When Pt₇NiGe₃Si₅ (Pm) is calculated with MACE-MPA-0 (machine-learned potential) (remark: without LO-TO splitting), the maximum zone-center phonon frequency (no LO-TO splitting) is 362 1/cm.
When ordered Ga₀.₅Al₀.₅P (P3m1) is calculated with LDA, the bulk modulus K is 89 GPa.
When wurtzite InP is calculated with PBEsol, the average volume per atom is 25.3 Å3/atom. In the lab, InP (F-43m) shows a volume of 25.27 Å³/atom (diffraction).
We ran PET-OMAD-S (machine-learned potential) on In₂GaAs₃ (P3m1) and found that its average volume per atom is 26.4 Å3/atom.
When VN (P6₃mc) (under an applied pressure of 9 GPa) is calculated with PBEsol, the density of states at the Fermi level is 0.406 states/eV per atom, the Fermi-surface average of vF is 2.372 10⁵ m/s and the ΔH relative to the NaCl-type structure is 330.2 meV atom⁻¹.
We ran r2SCAN on SnSi₂O₆ (C2) (under an applied pressure of 1.5 GPa) and found that its a is 9.077 angstrom, its b is 4.755 angstrom, its c lattice constant is 5.614 angstrom, its density is 3.713 g/cm3, its mean nearest-neighbor separation is 1.651 angstrom and its shortest center-to-vertex distance in the Si coordination polyhedron is 1.610 angstrom.
We ran LDA on Ga2AlAs2Sb (Imm2) (remark: without LO-TO splitting) and found that its maximum zone-center phonon frequency (no LO-TO splitting) is 363 1/cm.
When Sr₅Mn₂BiO₁₀ (I4/mmm) is calculated with PBE+U, the a is 5.452 angstrom and the c lattice constant is 17.71 angstrom.
We ran PBEsol on a sheet of GeWTe₃ and found that its CBM depth below vacuum is 4.28 eV.
We ran rev-vdW-DF2 on h-BN (P63/mmc) (+3% biaxial strain in the (0001) plane) and found that its theoretical smallest direct gap is 3.331 eV. Experiment gives BN (hexagonal (layered), P63/mmc) a smallest direct gap of 6.42 eV (film, 300 K, photocurrent excitation spectroscopy).
When GaBNSb (P-6m2) is calculated with r2SCAN+D3(BJ), the electronic density of states near the Fermi level (within about 0.2 eV) is 0.051 states/eV per atom.
When InAl2Sb3 (P3m1) is calculated with PBE (remark: without LO-TO splitting), the maximum zone-center phonon frequency (no LO-TO splitting) is 308 1/cm.
We ran PBEsol on ZrTiO4 (Pc) (-1.2% biaxial strain in the (010) plane) (remark: doubtful) and found that its harmonic mean of the directional hole effective masses is 2.387 m_0.
We ran PBEsol+U on La₂TiGaO₆ (P4/mmm) (remark: doubtful) and found that its electron spin polarization in an energy window around EF is 67.09 %.
We ran SevenNet-0 (machine-learned potential) on MnFe2Si (Fm-3m) and found that its average volume per atom is 10.9 Å3/atom. Experimentally, it has a volume of 10.92 Å³/atom (diffraction).
We ran PBE on Sn₃Se₂Te (P3̄m1) (+0.75% (0001) biaxial strain) and found that its strain energy Es is 0.699 meV atom⁻¹ and its mean in-plane stress σ∥ (positive = tensile) is 0.516 GPa.
When Ga₃As₂Sb (I4̄m2) is calculated with PBE+D4, the enthalpy of formation is -0.20 eV/atom.
When In₄TeSeS₂ (P3m1) is calculated with rev-vdW-DF2 (remark: doubtful: the gap is so narrow that the bands may be crossed or inverted), the theoretical smallest direct gap is 0.076 eV.
We ran PBEsol on CsCl-type CoSi and found that its density is 6.852 g/cm3, its mean nearest-neighbor separation is 2.393 angstrom, its a is 2.763 angstrom and its mean Si-site bond distance (CN = 8) is 2.393 angstrom. When CoSi (B20, P213) is measured, the density is 6.5 g/cm³.
We ran PBEsol on LiAlS2 (R3m) (on the lattice of LiAlSe2) and found that its lowest optical phonon frequency at Γ (imaginary shown as negative) is 98.00 1/cm.
When Cd (Fm-3m) is calculated with PET-MAD-S 1.6 (machine-learned potential), the elastic constant C11 is 78.55 GPa, the elastic constant C12 is 38.68 GPa and the elastic constant C44 is -2.51 GPa.
We ran revPBE on Ni2OSe (R-3m) and found that its electronic density of states near the Fermi level (within about 0.2 eV) is 0.998 states/eV per atom and its Fermi-surface average of vF is 2.468 10⁵ m/s.
When GeHf2O6 (C222) (+1% biaxial strain in the (100) plane) is calculated with HSE06@PBE, the theoretical smallest direct gap is 6.089 eV.
When Hf₃P₂S₃ (P6̄2m) (-3% (0001) biaxial strain) is calculated with PET-MAD-S 1.6 (machine-learned potential), the strain energy Es is 42.88 meV atom⁻¹ and the mean in-plane stress σ∥ (positive = tensile) is -12.61 GPa.